Calculations on CaTiO$_2$Te (space group P3m1) with DFT-PBE yield a V/N of 16.8 A^3/atom.
Experiment gives unstrained ZnO (P63mc) a volume of 11.90 Å³/atom (293 K, diffraction). Calculations on body-centered tetragonal zinc oxide ((001) plane strained biaxially by +1%) with vdW-DF-cx yield a V/N of 12.7 A^3/atom.
Experimentally, MgCu2 (Fd-3m) has a volume of 14.42 Å³/atom (diffraction). With RPBE, we obtain for MgCu$_2$ Laves phase a V/N of 15.1 A^3/atom.
With PET-OMAD-S (machine-learned potential), we obtain for YSi$_3$ (space group Pm$\bar{3}$m) (10 GPa) a V/N of 15.5 A^3/atom.
Calculations on ZrPdTe$_4$ (space group P$\bar{3}$m1) with rev-vdW-DF2 yield a V/N of 27.5 A^3/atom.
As measured, Zn (P63/mmc) has a volume of 15.21 Å³/atom (diffraction). Calculations on hcp zinc with PET-OMAD-S (machine-learned potential) yield a V/N of 14.2 A^3/atom.
As measured, unstrained Bi4Se3 (R-3m) has a volume of 30.08 Å³/atom (diffraction). With PET-OMat-S+D3(BJ) (machine-learned potential), we obtain for laitakarite (Bi$_4$Se$_3$) ((11$\bar{2}$0) plane strained biaxially by +1%) a V/N of 30.2 A^3/atom.
Calculations on Ga$_2$AsSb (space group R3m) with DFT-PBE yield a V/N of 26.8 A^3/atom.
With LAK, we obtain for cubic strontium hafnate a V/N of 14.1 A^3/atom.
With MACE-MPA-0 (machine-learned potential), we obtain for SnSi$_7$ (space group P$\bar{4}$3m) ((001) plane strained biaxially by +0.5%) a V/N of 22.3 A^3/atom.
Calculations on Sc$_5$GaN$_6$ (space group P$\bar{6}$m2) with DFT-PBEsol yield a V/N of 12.8 A^3/atom.
Measurements on BAs (F-43m) find a volume of 13.63 Å³/atom (diffraction). With SCAN, we obtain for cubic boron arsenide a V/N of 13.6 A^3/atom.
Calculations on SnSiO$_4$ (space group P$\bar{3}$m1) with MACE-MPA-0 (machine-learned potential) yield a V/N of 22.3 A^3/atom.
Calculations on Ru3PtRh2 (space group P3m1) (-3% biaxial strain in the (0001) plane) with DFT (LDA) yield a V/N of 13.0 A^3/atom.
In the lab, CuGaSe2 (I-42d) shows a volume of 21.76 Å³/atom (293 K, diffraction). Calculations on CuGaSe$_2$ (copper gallium diselenide) (space group P4/mmm) with DFT-PBE yield a V/N of 19.0 A^3/atom.
With GFN1-xTB (tight binding), we obtain for GeSi4 (space group R3m) (+2% uniaxial strain along [0001]) a V/N of 22.7 A^3/atom.